Computed values

1. ZrTaTi2Si4 (space group Pmmm): PET-OMat-S (machine-learned potential) volume 16 Å³ per atom
2. TaW (space group I41/amd, tetragonal): DFT-PBE volume 17 Å³ per atom
3. scandium oxide (Sc2O3) (space group R3m, rhombohedral): DFT-PBEsol volume 12 Å³ per atom [observed: Sc2O3 (Ia-3): volume 11.80 Å³/atom (diffraction)]
4. cubic Laves phase LuAl2: PET-OMat-S (machine-learned potential) volume 19 Å³ per atom